First-principles data

rhombohedral Cr2 Fe1 O6 Sb1 in R3 / PBE+U / cell volume per atom 11.4 A^3/atom
trigonal indium aluminum nitride (In<sub>5</sub>Al<sub>3</sub>N<sub>8</sub>) in P3m1, +1.6% biaxial strain in the (0001) plane / GGA-PBE / lattice constant a 3.449 Å / lattice parameter c 22.09 Å / crystal density 5.596 g/cc / average nearest-neighbor distance ⟨d<sub>NN</sub>⟩ 2.028 Å / shortest bond length from N to its first coordination sphere 1.882 Å / longest N–X distance (X = first-shell neighbor) 2.209 Å
tetragonal Br6 Ge1 K2 in P4/mnc / HSE06@PBE / calculated bandgap 1.91 eV
monoclinic Ge2 N2 O1 in C2/m / GGA-PBE / cell volume per atom 10.6 A^3/atom; vs experiment: Ge2 N2 O1 (Cmc21): volume 13.68 Å³/atom (diffraction)
trigonal tantalum tungsten carbide (Ta<sub>2</sub>WC<sub>3</sub>) in P-3m1 / PET-OMat-S (machine-learned potential) / cell volume per atom 11.0 A^3/atom
tetragonal Al1 In2 P2 Sb1 in I-4m2, +0.75% biaxial strain in the (001) plane / LDA (remark: doubtful: the gap is so narrow that the bands may be crossed or inverted) / calculated lowest direct bandgap 0.083 eV
orthorhombic intermetallic Ag<sub>3</sub>Cu<sub>2</sub>NiPb<sub>2</sub> in Amm2 / GGA-PBEsol / cell volume per atom 17.1 A^3/atom
monoclinic As2 In6 P1 Sb3 in Pm / RPBE (remark: doubtful: it includes the strain energy of another functional's geometry) / E<sub>f</sub> -0.15 eV/atom
monoclinic tungsten molybdenum silicide (W<sub>3</sub>Mo<sub>2</sub>Si<sub>10</sub>) in C2/m / GGA-PBEsol / cell volume per atom 13.3 A^3/atom
trigonal lithium metathioborate (LiBS<sub>2</sub>) in P3m1 / LDA / static dielectric constant ε<sub>0</sub> 11.7
orthorhombic ditantalum pentoxide (Ta<sub>2</sub>O<sub>5</sub>) in Pmm2 / GGA-PBE / E<sub>f</sub> -2.77 eV/atom; vs experiment: Ta2O5 (phase not stated): formation enthalpy -2090 kJ/mol (298 K)
trigonal Ge7 Si1 in P3m1 / HSE / calculated bandgap 0.39 eV